vdW-DF2 run on BeAl₆O₁₀ [P2₁/c] finished: heat of formation = -3.34 eV atom⁻¹ [observed: BeAl6O10 (phase not stated): formation enthalpy = -1344.9 kcal/mol (298 K)]
r2SCAN+D4 run on TbFeO3 [Pnma] (remark: in its own antiferromagnetic order; 4f moments left out) finished: magnetic moment = 0.00 μB per atom
r2SCAN0 run on CaAlSiN₃ [Cc] finished: heat of formation = -1.56 eV atom⁻¹
HSEsol run on β-GaS [P63/mmc] (remark: of the electrons alone, at long wavelengths) finished: n = 2.34, optical anisotropy Δn = 0.409 [observed: refractive index = 2.715 (at 633 nm)]
BEEF-vdW, with its ensemble's spread run on aragonite-type SrCO₃ finished: heat of formation = -2.33 eV atom⁻¹ [observed: formation enthalpy = -1218 kJ/mol (strontianite, 298 K)]
r2SCANh run on fcc Sr finished: average volume per atom = 57.6 Å^3/atom [observed: volume = 56.32 Å³/atom (diffraction)]
r2SCAN+rVV10 run on SmScO₃ [Pnma] (remark: 4f levels left out) finished: computed direct gap Eg^dir = 5.00 eV [observed: SmScO3 (Pnma): optical gap = 5.55 eV (from extrapolating the direct absorption edge, at an unstated temperature, by spectroscopic ellipsometry, on a film)]
B3LYP run on alpha-Sn finished: B0 = 36 GPa [observed: bulk modulus = 42.5 GPa (semiconducting form)]
DFT-PBEsol run on CdI2-type MgI2 [P-3m1] finished: average volume per atom = 34.6 Å^3/atom [observed: volume = 34.18 Å³/atom (150 K, diffraction)]
HSEsol run on almandine (Fe₃Al₂Si₃O₁₂) finished: unit-cell edge length a = 11.435 Å [observed: a = 11.526 Å (almandine)]
rVV10 run on Sc₂Al [P6₃/mmc] finished: average volume per atom = 21.1 Å^3/atom
r2SCAN0 run on rock-salt SmTe [Fm3̄m], explicit 4f valence electrons finished: computed direct gap Eg^dir = 1.73 eV [observed: band gap = 0.63 eV (cubic, 4f-5d transition)]
B3LYP run on UO₂ [Fm3̄m] finished: heat of formation = -4.05 eV atom⁻¹ [observed: formation enthalpy = -259.2 kcal/mol (fcc cubic)]
RPBE run on SbTeI [C2/m] (remark: it relaxed far from the starting structure) finished: average volume per atom = 51.5 Å^3/atom [observed: volume = 34.63 Å³/atom (diffraction)]
r2SCANh run on lacunar spinel AlV₄S₈ [F4̄3m] finished: V spin moment = 1.63 μB
optB88-vdW run on AgTe [Pnma] (remark: it relaxed far from the starting structure) finished: computed VBM–CBM gap = 0.40 eV [observed: band gap = 0.73 eV (orthorhombic)]
optB86b-vdW run on La₃Ni [Pnma] finished: unit-cell edge length a = 7.081 Å, unit cell dimension b = 10.084 Å, lattice parameter c = 6.519 Å
BEEF-vdW run on Na₂Ti₂As₂O [I4/mmm] finished: unit-cell edge length a = 4.094 Å, lattice parameter c = 15.350 Å [observed: a = 4.07, c = 15.288 Å (anti-K2NiF4 type)]
HISS run on RbPb₂Cl₅ [P2₁/c], at the r2SCAN+rVV10 geometry finished: computed VBM–CBM gap = 4.99 eV [observed: band gap = 4.83 eV (monoclinic)]
revPBE run on YbAs [Fm-3m] finished: heat of formation = -1.06 eV atom⁻¹ [observed: formation enthalpy = -61.8 kcal/mol (NaCl structure)]
vdW-DF2 run on GdPt₂ [Fd3̄m] (remark: in its own antiferromagnetic order) finished: magnetic moment = 0.00 μB per atom [observed: saturation moment per atom = 2.26 μB]
vdW-DF3-opt2 run on 2H-SnS2 [P-3m1] (remark: without LO-TO splitting) finished: top zone-centre optical mode = 328 cm⁻¹ [observed: highest zone-centre phonon = 339 cm⁻¹ (single crystal, room-temperature far-infrared reflectivity)]
vdW-DF3-opt2 run on uvarovite garnet Ca₃Cr₂Si₃O₁₂ finished: Cr spin moment = 2.38 μB
B3LYP run on KZn₄(BO₃)₃ [P2/c], r2SCAN-optimized structure finished: computed VBM–CBM gap = 5.05 eV
DFT-PBE run on half-Heusler HfCoSb finished: heat of formation = -0.68 eV atom⁻¹
HSE06+D3 run on rhombohedral BiFeO3 [R3c] finished: shear modulus (isotropic average) = 47.8 GPa, Young's modulus (isotropic average) = 126 GPa, isotropic Poisson's ratio = 0.324, elastic stiffness constant C11 = 245 GPa, elastic stiffness constant C12 = 131 GPa, elastic stiffness constant C13 = 53.1 GPa [observed: C11 = 215 GPa (by acoustic pump-probe spectroscopy, on a single crystal)]
DD-RSH-CAM with spin-orbit coupling run on Ge, r2SCAN-optimized structure finished: computed direct gap Eg^dir = 0.71 eV
r2SCANh run on L12 LiAl₃ finished: unit-cell edge length a = 4.000 Å [observed: a = 4.01 Å (δ' (L1_2), precipitate in Al-Li alloys)]
DFT-HSE06 run on Li₂PbGeS₄ [I4̄2m] finished: unit-cell edge length a = 6.513 Å, lattice parameter c = 7.857 Å [observed: a = 6.522, c = 7.76 Å]
vdW-DF2 run on cotunnite-type SrH2 [Pnma] finished: heat of formation = -0.71 eV atom⁻¹ [observed: formation enthalpy = -177 kJ/mol (α, PbCl2 type, 298 K)]
rev-vdW-DF2 run on tephroite (Mn₂SiO₄) finished: elastic stiffness constant C33 = 236 GPa, elastic stiffness constant C44 = 40.8 GPa, elastic stiffness constant C66 = 30.3 GPa
DFT-HSE06 run on BaMnO3 [P63mc], on the r2SCAN+D3 structure (remark: on the structure from r²SCAN+D3) finished: electronic contribution to the dielectric constant = 4.56